[r2SCAN] Hf₂BeB₃ [Pmm2]: volume = 11 Å³/atom
[HSEsol] Rb2I3O8(IO3) [P63]: volume = 17 Å³/atom
[r2SCAN+U] Li₆CuB₄O₁₀ [P-1]: volume = 9 Å³/atom; vs lab value: Li6CuB4O10 (P1): volume 9.40 Å³/atom (153 K, diffraction)
[PBEsol] Y3AlSi5 [P-62m]: volume = 19 Å³/atom
[r2SCAN] Pa2NiB10 [Pbam]: volume = 10 Å³/atom
[r2SCAN+U] KNaMo2O4 [R-3m]: volume = 13 Å³/atom
[r2SCAN] Cu₃Hg [P6₃/mmc]: volume = 14 Å³/atom
[r2SCAN+U] K₅Cu₃O₄ [Cmc2₁]: volume = 21 Å³/atom
[r2SCAN] Ga₁₃Sb₈P₅ [I-4]: volume = 25 Å³/atom
[rev-vdW-DF2] SbTe5 [R-3m]: volume = 32 Å³/atom
[r2SCAN] Ta₄MoC₄ [I4/m]: volume = 12 Å³/atom
[HSE06] SiC [Pnma]: volume = 11 Å³/atom; vs lab value: SiC (R3m): volume 10.36 Å³/atom (diffraction)
[r2SCAN] Y₂PtTe₂ [R-3m]: volume = 32 Å³/atom
[r2SCAN+rVV10] Al₂GeSe [Pmc2₁]: volume = 24 Å³/atom
[r2SCAN] Ni₃Sb [Pm-3m]: volume = 13 Å³/atom; vs lab value: Ni3Sb (Pmmn): volume 13.02 Å³/atom (diffraction)
[r2SCAN] Tl₂ZrTa₂WO₁₁ [C2/c]: volume = 13 Å³/atom
[HSE06] Mg₅SeS₄ [R3m]: volume = 23 Å³/atom
[r2SCAN+rVV10] NaCuMo₂N₄ [R-3m]: volume = 11 Å³/atom
[r2SCAN] SrCu₂As₂ [C2/m], NSP calculation: volume = 19 Å³/atom
[HSE06] TlBa2NbO6 [I4/m]: volume = 15 Å³/atom
[r2SCAN+U] alpha-VO(SO₄) [P4/n]: volume = 11 Å³/atom; vs lab value: volume 11.48 Å³/atom (diffraction)
[r2SCAN+U] pyrochlore Y₂Mn₂O₇: volume = 11 Å³/atom; vs lab value: volume 11.03 Å³/atom (diffraction)
[r2SCAN] Zr₇Al₄C₁₀ [P-3m1]: volume = 13 Å³/atom
[r2SCAN] Cu2ZnGe [Fm-3m]: volume = 13 Å³/atom